* KO3Cl phase II (R3m): GW (G0W0@PBE) calculated bandgap energy 8.58 eV [experimental value: KO3Cl (P21/m): band gap = 8.0 eV (reflection and photoemission yield spectra)]
* TaNb (Pm-3m): PBE (remark: doubtful: it includes the strain energy of another functional's geometry) alloy formation energy referenced to the Im-3m phases of niobium and tantalum 0.480 meV per atom
* hexagonal close-packed titanium, under biaxial strain of -2.4% in the (0001) plane, other dimensions fixed: PBEsol (remark: doubtful) mean Fermi velocity ⟨vF⟩ 2.629 10⁵ m/s, elastic strain energy 17.32 meV per atom
* fluorite-type LaH2 (Fm-3m), -1.5% biaxial strain in the (001) plane: r2SCAN V/N 14.9 Å³/atom [experimental value: unstrained LaH2 (Fm-3m): volume = 15.00 Å³/atom (diffraction)]
* In2AlPAs2 (I-4m2): PBEsol (remark: doubtful) total (electronic + ionic) dielectric constant 15.3
* rock salt yttrium monosulfide: r2SCAN V/N 21.1 Å³/atom [experimental value: volume = 20.65 Å³/atom (diffraction)]
* zinc blende aluminum antimonide, (001)-plane biaxial strain: +1.5%: PBEsol on HSE06 bands with spin–orbit coupling electron mobility (directional average, 300 K) 569.4 cm2/V·s, directionally averaged electron mobility in the plane of the applied strain at T = 300 K 756.9 cm2/V·s, 300 K electron mobility, perpendicular to the plane of strain 194.3 cm2/V·s, 300 K hole mobility μp, avg. over crystal directions 929.4 cm2/V·s, hole mobility at 300 K averaged over directions in the strained plane 759.5 cm2/V·s, μp normal to the strained plane at 300 K 1269 cm2/V·s [experimental value: AlSb (F-43m): hole mobility = 450 cm²/(V s) (8.9e+14 carriers per cm³, 295 K, Hall mobility, room-temperature Hall measurement); unstrained AlSb (ZnS type, F-43m): electron mobility = 200 cm²/(V s)]
* cubic BaF2 (Fm-3m), +2.4% uniaxial strain along [001]: WC V/N 19.8 Å³/atom [experimental value: unstrained BaF2 (Fm-3m): volume = 19.86 Å³/atom (diffraction)]
* orthorhombic ordered W0.5Mo0.5Ge0.5Si0.5 (#25): PBEsol V/N 15.1 Å³/atom
* rhombohedral WMoC (#160): PET-OMat-S (machine-learned potential) (remark: without LO-TO splitting) highest Γ-point phonon frequency 612 1/cm
* monoclinic AgCuAl2 (#10): r2SCAN density of states within about 0.2 eV of the Fermi energy 0.298 states/eV per atom, mean Fermi velocity ⟨vF⟩ 9.061 10⁵ m/s
* Li8Se3S (Pm-3m): PBEsol hole effective mass (harmonic mean over directions) 0.586 m_0, modulus of rigidity (Hill average) 28.38 GPa, VRH-averaged elastic modulus E 67.70 GPa, frequency of the highest optical mode at Γ in the computed cell 477.8 1/cm, alloy formation enthalpy from the Fm-3m parent compounds Li2S and Li2Se 4.608 meV per atom, ν_VRH 0.193
* spinel magnesium orthosilicate, (001)-plane biaxial strain: +0.8%: PET-MAD-S 1.6 (machine-learned potential) direction-averaged lattice contribution to the thermal conductivity at 300 K 25.42 W m-1 K-1, 300 K lattice thermal conductivity (LTC) transverse to the c axis 24.58 W m-1 K-1, c-axis lattice thermal conductivity at 300 K 27.10 W m-1 K-1, mean κ_lat of the monoisotopic crystal at T = 300 K 26.09 W m-1 K-1 [experimental value: unstrained Mg2SiO4 (forsterite, Pnma): thermal conductivity = 3.35 W/(m K) (298 K, substrate ceramic), thermal conductivity = 5.13 W/(m K) (295 K), thermal conductivity = 3.3 W/(m K) (ceramic)]
* trigonal GaBP2 (#156), (0001)-plane biaxial strain: +3%: PBEsol on HSE06 bands with spin–orbit coupling electron mobility (directional average, 300 K) 117.8 cm2/V·s, directionally averaged electron mobility in the plane of the applied strain at T = 300 K 144.6 cm2/V·s, 300 K electron mobility, perpendicular to the plane of strain 64.31 cm2/V·s, 300 K hole mobility μp, avg. over crystal directions 456.2 cm2/V·s, hole mobility at 300 K averaged over directions in the strained plane 510.2 cm2/V·s, μp normal to the strained plane at 300 K 348.1 cm2/V·s
* trigonal LaCd2Ge2 (#164): r2SCAN heat of formation -0.43 eV/atom
* chalcopyrite-type NaPN2: PET-OMAD-S (machine-learned potential) direction-averaged lattice contribution to the thermal conductivity at 300 K 15.32 W m-1 K-1, 300 K lattice thermal conductivity (LTC) transverse to the c axis 16.82 W m-1 K-1, c-axis lattice thermal conductivity at 300 K 12.32 W m-1 K-1, mean κ_lat of the monoisotopic crystal at T = 300 K 15.33 W m-1 K-1
* trigonal TiHfCN (#156): LDA (remark: doubtful: it includes the strain energy of another functional's geometry) heat of formation -1.34 eV/atom
* HfTaCN (P4/mmm): PBEsol mass per unit volume 14.26 g/cm^3, mean nearest-neighbour distance 2.223 angstrom, unit-cell edge length a 3.178 angstrom, lattice parameter c 4.446 angstrom, mean bond length between the Hf site and its 6 nearest neighbours 2.239 angstrom
* chalcopyrite Ga0.5Al0.5As: PET-OMAD-S (machine-learned potential) K0 65 GPa
* TaMo (Pm-3m): PW91 density of states within about 0.2 eV of the Fermi energy 0.624 states/eV per atom, mean Fermi velocity ⟨vF⟩ 7.652 10⁵ m/s, direction-averaged ωp 7.898 eV, ρ0λ averaged over transport directions 6.894 10⁻¹⁶ Ω m²
* trigonal ordered ZnS0.5Te0.5 (#156), (0001)-plane biaxial strain: -3%: PBE V/N 23.5 Å³/atom
* Ag (Fm-3m), -0.75% biaxial strain in the (001) plane: PBE V/N 17.8 Å³/atom [experimental value: unstrained Ag (Fm-3m): volume = 17.06 Å³/atom (diffraction)]
* BN (Fmm2), at 2 GPa: rev-vdW-DF2 unit-cell edge length a 2.510 angstrom, b 6.306 angstrom, lattice parameter c 4.338 angstrom, mass per unit volume 2.400 g/cm^3, mean nearest-neighbour distance 1.447 angstrom, smallest first-neighbour distance of boron 1.447 angstrom [experimental value: BN (phase not stated) at ambient pressure: density = 2.25 g/cm³ (300 K)]
* CaC2 (I4/mmm), at 5 GPa: PBEsol electron effective mass 0.40 m_0
* hexagonal vanadium diboride, at 15 GPa: LDA V/N 7.2 Å³/atom [experimental value: VB2 (P6/mmm) at ambient pressure: volume = 7.82 Å³/atom (diffraction)]
* zinc blende gallium(III) arsenide (#216), (111)-plane biaxial strain: -3%: PBEsol (remark: without LO-TO splitting) highest Γ-point phonon frequency 285 1/cm [experimental value: unstrained GaAs (F-43m): highest zone-centre phonon = 269.1 cm⁻¹ (polycrystal, 295 K, micro-Raman)]
* zinc blende boron arsenide, at 9 GPa: GFN1-xTB (tight binding) V/N 12.4 Å³/atom [experimental value: BAs (F-43m) at ambient pressure: volume = 13.63 Å³/atom (diffraction)]
* β-cristobalite SiO2 (I-42d): PET-OMat-S (machine-learned potential) direction-averaged lattice contribution to the thermal conductivity at 300 K 12.96 W m-1 K-1, 300 K lattice thermal conductivity (LTC) transverse to the c axis 13.53 W m-1 K-1, c-axis lattice thermal conductivity at 300 K 11.83 W m-1 K-1, mean κ_lat of the monoisotopic crystal at T = 300 K 12.99 W m-1 K-1 [experimental value: SiO2 (amorphous, vitreous silica): thermal conductivity = 1.4 W/(m K) (298 K); SiO2 (α-quartz, P3121): thermal conductivity = 6.8 W/(m K) (single crystal, in the basal plane, 273 K), thermal conductivity = 10.4 W/(m K) (single crystal, along c, 300 K)]
* hexagonal ZrTaC2 (#187): PET-OMat-S (machine-learned potential) heat of formation -0.69 eV/atom
* cubic aluminum arsenide, [110] axis strained uniaxially by -2.4%: PBEsol V/N 22.7 Å³/atom [experimental value: unstrained AlAs (F-43m): volume = 22.67 Å³/atom (diffraction)]
* zincite (zinc(II) oxide): GW (G0W0@PBE) calculated lowest direct bandgap 2.022 eV [experimental value: band gap = 3.37 eV (300 K)]
* cubic ZrGa2Al (#225): PBEsol mass per unit volume 6.081 g/cm^3, mean nearest-neighbour distance 2.838 angstrom, unit-cell edge length a 6.553 angstrom, mean bond length between the Ga site and its 8 nearest neighbours 2.838 angstrom